First-principles data

Calculations on orthorhombic IrF6 with r²SCAN+rVV10 yield a volume of 13.2 Å³ per atom. As measured, IrF6 (Pnma) has a volume of 14.22 Å³/atom (diffraction).
With r²SCAN+rVV10, we obtain for VNb3Te8 in P-6m2, #187 a volume of 27.1 Å³ per atom.
Calculations on MoAs2 in C2/m, #12 with r²SCAN yield a volume of 17.0 Å³ per atom. Measurements on MoAs2 (C2) find a volume of 16.77 Å³/atom (diffraction).
Calculations on RbTiF5 in Imma with r²SCAN yield a volume of 17.4 Å³ per atom.
Calculations on NiLiPO4 in Pnma, #62 with r²SCAN+U yield a volume of 9.8 Å³ per atom. In experiments on it, the volume is 9.81 Å³/atom (diffraction).
With r²SCAN, we obtain for CoNbB in P21/m, #11 a volume of 10.9 Å³ per atom.
Calculations on Ga2Pd5 in Pnma, #62 with r²SCAN yield a volume of 14.7 Å³ per atom. In experiments on Ga2Pd5 (Pnma), the volume is 14.69 Å³/atom (diffraction).
Calculations on IrNiY3 in C2/m, #12 with r²SCAN yield a volume of 23.1 Å³ per atom.